Formula & Space group & Method & Cell volume per atom [Å^3/atom] & lab value \\
\hline
La3AlN & P63/mmc & r2SCAN & 27 & - \\
Ba2In2O5 & Ima2 & HSE06 & 17 & volume 16.97 Å³/atom (diffraction) \\
Li23Zr12N23 & R3 & r2SCAN & 10 & - \\
Y3Ni2Si3 & Cmcm & r2SCAN & 18 & - \\
TaW4Pt7 & C2 & r2SCAN & 15 & - \\
CsNaSbClF6 & Cmc21 & r2SCAN & 18 & - \\
LiMgSb & P42/mmc & r2SCAN+rVV10 & 24 & - \\
AgZn6AlTe2S6 & Cm & r2SCAN & 22 & - \\
Sr4Ga6O13 & I-43m & HSE06 & 17 & - \\
LiCa2ICl3F & P-1 & r2SCAN+rVV10 & 31 & - \\
Pb16PdZr3Ti12O48 & Pm & HSEsol & 13 & - \\
RbHf2Zr2N5 & R3m & r2SCAN & 13 & - \\
sillimanite (Al2SiO5) & Pnma & HSE06 & 10 & volume 10.38 Å³/atom (298 K, diffraction) \\
Ba2PdGe2Si & Pmm2 & r2SCAN+rVV10 & 26 & - \\
K3Cu3Mo2S7 & P21 & r2SCAN & 26 & - \\
MgZnSnIrSbO8 & P212121 & HSE06 & 12 & - \\
CuInAs2O4BrF & P-1 & r2SCAN+rVV10 & 17 & - \\
Dy4Sn3O12 & P-1 & r2SCAN & 13 & - \\
BaPbAlSbO6 & F-43m & r2SCAN & 12 & - \\
defect chalcopyrite CdGa2Se4 & I-4 & r2SCAN+rVV10 & 26 & volume 25.28 Å³/atom (diffraction) \\
Cs4PtSn9 & I4mm & r2SCAN+rVV10 & 43 & - \\
LuScAs2 & P63mc & r2SCAN & 22 & - \\
Ag2ZnGeTe4 & I-4 & HSE06+D3 & 29 & - \\
PdPt2As & Cmcm & r2SCAN & 16 & - \\
CuAlSi2As4 & Pmn21 & r2SCAN & 21 & - \\
CsGaCl4 & Pnma & r2SCAN+rVV10 & 31 & volume 31.91 Å³/atom (diffraction) \\
LaVO3 & Pnma & r2SCAN+U & 12 & volume 12.08 Å³/atom (diffraction) \\
Mg4Ti3N6 & R-3m & r2SCAN & 11 & - \\
AcAl2 & Imma & r2SCAN & 26 & - \\
WSeS & Pnnm & r2SCAN & 20 & - \\
ScRhV2O8 & Pnnm & r2SCAN+U & 12 & - \\
Sc2O2S & P63/mmc & r2SCAN & 14 & volume 13.43 Å³/atom (diffraction) \\